First-principles data

1. BaMg2Sb2 (barium magnesium antimonide) [P-3m1]: HSEsol net magnetization 0.00 μB/atom
2. ZnCoMoCl7 (zinc cobalt molybdenum chloride) [Cmc21]: PBE net magnetization 0.00 μB/atom
3. red lead [Pbam]: r2SCAN+rVV10 average volume per atom 16.5 Å3/atom; vs expt.: Pb3O4 (P42/mbc): volume 18.20 Å³/atom (293 K, diffraction)
4. Rb5BiO5 (rubidium bismuth oxide) [P1]: r2SCAN formation energy -1.35 eV atom⁻¹
5. NaCuMnTe2 [P3m1]: r2SCAN average volume per atom 25.4 Å3/atom
6. Sm2O3 [P-3m1]: HSE06 (remark: 4f levels left out) calculated minimum direct energy gap 5.92 eV; vs expt.: Sm2O3 (cubic, Ia-3): band gap 5.0 eV
7. Hg2P2Se6 [C2/c]: r2SCAN+rVV10 calculated E_gap 1.41 eV
8. Hf3GeB4 [P-6m2]: PBE volumetric mass density 11.06 g/cm^3, decomposition energy (negative if stable) 33 meV atom⁻¹, cohesive energy per atom 6.88 eV atom⁻¹, density of states at the Fermi energy 0.19 per eV per atom
9. ScCuSi (scandium copper silicide) [P4/nmm]: PBE formation energy -0.63 eV atom⁻¹
10. manganese titanate-II: PBEsol formation energy -2.40 eV atom⁻¹; vs expt.: MnTiO3 (pyrophanite, R-3): formation enthalpy -1358.6 kJ/mol (298.15 K)
11. FeTa4Te4 [Ibam]: r2SCAN+rVV10 volumetric mass density 9.09 g/cm^3, decomposition energy (negative if stable) -49 meV atom⁻¹, cohesive energy per atom 5.75 eV atom⁻¹, density of states at the Fermi energy 0.25 per eV per atom
12. LaY2Ir7B2 (lanthanum yttrium iridium boride) [R-3m]: r2SCAN formation energy -0.76 eV atom⁻¹